Task: estimate the PBE+D3(BJ) result for TaMo$_3$S$_8$ [Imm2] (+0.5% uniaxial deformation along [010]).
Answer: lattice parameter a 3.190 Å, b-axis length 24.01 Å, c-axis lattice parameter 5.529 Å, density ρ 5.687 g/cm^3, mean distance to the closest neighbouring atom 2.410 Å and d$_{min}$(Mo–first shell) 2.407 Å

Q: What does PBE give for ordered Sn$_{0.2}$Si$_{0.8}$C [R3m]?
A: The lattice parameter a is 3.194 Å, the c-axis lattice parameter is 39.41 Å, the density ρ is 4.165 g/cm^3 and the mean distance to the closest neighbouring atom is 1.910 Å.

Task: estimate the PBE result for Cd$_3$In$_2$SiO$_8$ [Cm] (under biaxial strain of +2% in the (100) plane).
Answer: lattice parameter a 17.85 Å, b-axis length 3.419 Å, c-axis lattice parameter 6.498 Å, density ρ 6.103 g/cm^3, mean distance to the closest neighbouring atom 2.023 Å and d$_{min}$(In–first shell) 2.161 Å

Task: estimate the PBE result for Ni$_3$Hg$_2$Ga [P4/mmm].
Answer: lattice parameter a 2.986 Å, c-axis lattice parameter 9.892 Å, density ρ 12.18 g/cm^3, mean distance to the closest neighbouring atom 2.620 Å, d$_{min}$(Ga–first shell) 2.495 Å and maximum first-shell bond length around gallium 2.495 Å

Task: estimate the PBEsol result for ordered W$_{0.5}$Mo$_{0.5}$O$_3$ [P4mm] (under biaxial strain of -1.6% in the (001) plane).
Answer: lattice parameter a 5.219 Å, density ρ 5.679 g/cm^3, mean distance to the closest neighbouring atom 1.802 Å, maximum first-shell bond length around molybdenum 1.870 Å and out-of-plane strain ε$_⊥$ for the (001) orientation 1.771 %

Q: What does PBE+D3(BJ) give for NbW$_2$MoS$_8$ [P3m1] (under biaxial strain of +1% in the (0001) plane)?
A: The lattice parameter a is 3.219 Å, the c-axis lattice parameter is 23.97 Å, the density ρ is 6.278 g/cm^3, the mean distance to the closest neighbouring atom is 2.426 Å, the d$_{min}$(S–first shell) is 2.414 Å and the maximum first-shell bond length around sulfur is 2.448 Å.

Task: estimate the PBE result for Ca2Fe2Ge [C2].
Answer: lattice parameter a 9.291 Å, b-axis length 5.732 Å, c-axis lattice parameter 9.011 Å and β (conventional cell) 120.8 degrees

Q: What does PBEsol give for MoCu [R$\bar{3}$m]?
A: The lattice parameter a is 2.643 Å, the c-axis lattice parameter is 13.56 Å, the density ρ is 9.688 g/cm^3 and the mean distance to the closest neighbouring atom is 2.643 Å.

Q: What does PBEsol give for IrCo$_2$NiAl$_4$ [Pmmm] (under biaxial strain of -2.25% in the (001) plane)?
A: The lattice parameter a is 2.826 Å, the b-axis length is 5.619 Å, the c-axis lattice parameter is 5.999 Å, the density ρ is 8.309 g/cm^3, the mean distance to the closest neighbouring atom is 2.464 Å and the d$_{min}$(Co–first shell) is 2.434 Å.

Task: estimate the PBEsol result for HfZrTi$_2$O$_8$ [Pmm2] (P = 5 GPa).
Answer: lattice parameter a 3.439 Å, b-axis length 3.471 Å, c-axis lattice parameter 10.13 Å, density ρ 6.777 g/cm^3, mean distance to the closest neighbouring atom 1.976 Å and d$_{min}$(Hf–first shell) 2.007 Å

Task: estimate the PBEsol result for Mn$_3$Fe$_2$Ni [Pmm2] (remark: doubtful).
Answer: lattice parameter a 2.448 Å, b-axis length 3.475 Å, c-axis lattice parameter 7.363 Å, density ρ 8.889 g/cm^3 and mean distance to the closest neighbouring atom 2.429 Å

Task: estimate the PBE+D3(BJ) result for P [Cmce].
Answer: lattice parameter a 3.328 Å, b-axis length 10.19 Å, c-axis lattice parameter 4.159 Å, density ρ 2.916 g/cm^3, mean distance to the closest neighbouring atom 2.231 Å and d$_{min}$(P–first shell) 2.231 Å
As measured, it has a = 3.313, b = 4.374, c = 10.47 Å (orthorhombic black phosphorus, on the paper's own axes) and a density of 2.7 g/cm³ (black, 293 K).

Q: What does PBE give for Na$_2$LiAg$_2$F$_5$ [Imm2] (P = 6 GPa)?
A: The lattice parameter a is 3.085 Å, the b-axis length is 4.686 Å, the c-axis lattice parameter is 16.92 Å, the density ρ is 4.937 g/cm^3, the mean distance to the closest neighbouring atom is 2.208 Å and the d$_{min}$(F–first shell) is 1.973 Å.

Task: estimate the PBE result for Lu3Mn9Ni2 [Immm].
Answer: lattice parameter a 3.996 Å, b-axis length 8.897 Å and c-axis lattice parameter 11.64 Å

Q: What does PBE give for ordered Hf$_{0.5}$Zr$_{0.5}$O$_2$ [Pmmn] (+1% uniaxial deformation along [100])?
A: The lattice parameter a is 3.641 Å, the b-axis length is 3.584 Å, the c-axis lattice parameter is 10.50 Å, the density ρ is 8.087 g/cm^3, the mean distance to the closest neighbouring atom is 2.071 Å and the d$_{min}$(Hf–first shell) is 2.062 Å.

Q: What does PBEsol give for ZrTaNb$_2$N$_4$ [Pmm2]?
A: The lattice parameter a is 3.001 Å, the b-axis length is 5.504 Å, the c-axis lattice parameter is 5.200 Å, the density ρ is 9.940 g/cm^3, the mean distance to the closest neighbouring atom is 2.196 Å and the d$_{min}$(Ta–first shell) is 2.194 Å.

Task: estimate the PBEsol result for Na$_2$CoGaO$_4$ [C2/m] (+2.4% uniaxial deformation along [010]).
Answer: lattice parameter a 10.54 Å, b-axis length 3.010 Å, c-axis lattice parameter 5.052 Å, density ρ 5.000 g/cm^3, mean distance to the closest neighbouring atom 2.046 Å and d$_{min}$(Ga–first shell) 1.989 Å

Q: What does PBEsol give for Ti$_7$V [P$\bar{6}$m2]?
A: The lattice parameter a is 2.874 Å, the c-axis lattice parameter is 18.20 Å, the density ρ is 4.924 g/cm^3, the mean distance to the closest neighbouring atom is 2.795 Å, the d$_{min}$(V–first shell) is 2.714 Å and the maximum first-shell bond length around vanadium is 2.874 Å.

Q: What does PBEsol give for HfNb$_3$O$_8$ [Cmmm] (+0.8% uniaxial deformation along [100])?
A: The lattice parameter a is 6.880 Å, the b-axis length is 6.911 Å, the c-axis lattice parameter is 6.015 Å, the density ρ is 6.795 g/cm^3, the mean distance to the closest neighbouring atom is 2.037 Å and the maximum first-shell bond length around niobium is 2.062 Å.

Task: estimate the PBE result for InGaAsSb [Pmm2] (under biaxial strain of +1.2% in the (001) plane).
Answer: lattice parameter a 4.413 Å, b-axis length 4.449 Å, c-axis lattice parameter 6.156 Å, density ρ 5.239 g/cm^3, mean distance to the closest neighbouring atom 2.639 Å and d$_{min}$(Ga–first shell) 2.584 Å

Q: What does PBEsol give for Sr$_2$GeMnO$_6$ [P$\bar{3}$m1] (P = 6 GPa) (remark: not the ground state)?
A: The lattice parameter a is 5.325 Å, the c-axis lattice parameter is 4.757 Å, the density ρ is 5.669 g/cm^3, the mean distance to the closest neighbouring atom is 2.042 Å, the d$_{min}$(Mn–first shell) is 1.885 Å and the maximum first-shell bond length around manganese is 1.885 Å.

Task: estimate the PBE result for SrCaNCl [R3m].
Answer: lattice parameter a 3.783 Å, c-axis lattice parameter 20.66 Å, density ρ 3.446 g/cm^3, mean distance to the closest neighbouring atom 2.644 Å, d$_{min}$(N–first shell) 2.495 Å and maximum first-shell bond length around nitrogen 2.582 Å

Q: What does r2SCAN give for VNbSiN [R3m] (P = 4.5 GPa)?
A: The lattice parameter a is 2.954 Å, the c-axis lattice parameter is 19.47 Å, the density ρ is 6.297 g/cm^3, the mean distance to the closest neighbouring atom is 2.183 Å, the d$_{min}$(V–first shell) is 1.964 Å and the maximum first-shell bond length around vanadium is 1.964 Å.

Q: What does PBE give for ScAg2 [I4/mmm] (+1% uniaxial strain along [110])?
A: The lattice parameter a is 3.584 Å, the c-axis lattice parameter is 8.941 Å, the density ρ is 7.537 g/cm^3, the mean distance to the closest neighbouring atom is 2.927 Å, the d$_{min}$(Ag–first shell) is 2.927 Å and the maximum first-shell bond length around silver is 2.985 Å.
Experiment gives unstrained ScAg2 (MoSi2 type, I4/mmm) a = 3.519, c = 8.992 Å.